Calculated properties

Formula & Space group & System & experiment & Theory & Remark & Maximum zone-center phonon frequency (no LO-TO splitting) [cm^-1] \\
\hline
TaW6 & R-3m & - & - & MACE-MPA-0 (machine-learned potential) & without LO-TO splitting & 193 \\
Bi$_{4}$Se$_{2}$S & R$\bar{3}$m & at 3 GPa & - & rVV10 & without LO-TO splitting & 209 \\
RbMg$_{4}$Sb$_{3}$ & P4/mmm & at 2 GPa & - & r2SCAN meta-GGA & without LO-TO splitting & 290 \\
RbLiMg3O4 & Cm & - & - & HISS & without LO-TO splitting & 652 \\
Hf2Pb & I4/mmm & - & - & HSE06 hybrid DFT & without LO-TO splitting & 154 \\
MoCo$_{3}$Si$_{4}$ & R3 & - & - & PET-OMat-S (machine-learned potential) & without LO-TO splitting & 445 \\
Ni$_{3}$Sn$_{4}$ & C2/m & [010]–[100] shear strain: +2.4% & - & r2SCAN meta-GGA & without LO-TO splitting & 242 \\
Ba2SrO3 & P-3m1 & - & - & rigid-ion Morse (force field) & without LO-TO splitting & 437 \\
TiAu2 & I4/mmm & +2.4% uniaxial strain along [100], other dimensions held & - & DFT (PBEsol) & without LO-TO splitting & 219 \\
MgGeS2 & P63mc & - & - & r2SCAN+rVV10 & without LO-TO splitting & 391 \\
ScIn$_{2}$Al & P4/mmm & with the lattice vectors of YIn$_{2}$Al & - & r2SCAN meta-GGA & without LO-TO splitting & 201 \\
Na$_{2}$Mg$_{2}$Si$_{2}$O$_{7}$ & P$\bar{3}$1m & - & - & r2SCAN meta-GGA & without LO-TO splitting & 1111 \\
ZrPd$_{3}$Si$_{2}$ & P6/mmm & - & - & HSE06 hybrid DFT & without LO-TO splitting & 408 \\
GeSi$_{5}$C$_{5}$Sn & P3m1 & at 5 GPa & - & DFT (PBEsol) & without LO-TO splitting & 896 \\
ZnGa$_{2}$STe$_{2}$Se & P1 & (100) in-plane biaxial strain of +1.6% & - & r2SCAN meta-GGA & without LO-TO splitting & 310 \\
ZrTaSe2Te2 & P3m1 & on the lattice of ZrPtSe2Te2 & - & r2SCAN+rVV10 & without LO-TO splitting & 245 \\
PbZn$_{3}$S$_{4}$ & P$\bar{4}$3m & - & - & AM05+U & without LO-TO splitting & 301 \\
CuNiP & P4/nmm & - & - & PET-OMat-S (machine-learned potential) & without LO-TO splitting & 392 \\
GeTe & Cmcm & - & GeTe (rhombohedral ferroelectric, R3m): highest zone-centre phonon = 127 cm⁻¹ (Raman scattering) & vdW-DF-C09 & doubtful: it relaxed to a cell whose proportions differ from the given one's by over 8%; without LO-TO splitting & 267 \\
MoMnFeAl & P4mm & (100) in-plane biaxial strain of +2.4% & - & HSE06 hybrid DFT & without LO-TO splitting & 362 \\
WSiO$_{4}$ & I4$_{1}$md & - & - & DFT (PBEsol) & without LO-TO splitting & 910 \\
TaRu$_{3}$Al$_{2}$ & P4/mmm & - & - & HISS & without LO-TO splitting & 404 \\
Ti4WIr3 & I4/mmm & - & - & PET-OMat-S (machine-learned potential) & without LO-TO splitting & 341 \\
Cu$_{3}$Pt & R$\bar{3}$m & with the lattice vectors of Cu$_{3}$Ni & - & r2SCAN meta-GGA & without LO-TO splitting & 327 \\